DFT results

With LDA, we obtain for Mg substituting for Ge (Mg_Ge) in cristobalite-like GeSe2 [No. 122] (doped with 25% magnesium) a calculated widest gap near the Fermi level of 0.736 eV and a calculated gap between filled and empty levels of 0.736 eV. Measurements on undoped GeSe2 (P21/c) find a band gap of 2.74 eV (at an unstated temperature).

Calculations on Sb substituting for P (Sb_P) (4-fold site) in Sr2MnPt7P3 [No. 22] (1 of 6 replaced) with r2SCAN yield a density of states within about 0.4 eV of the Fermi level of 0.390 states/eV per atom, a spin polarisation near the Fermi level of 8.50 %, a net spin moment of the cell of 9.641 μB and a largest spin moment on one atom of 4.372 μB.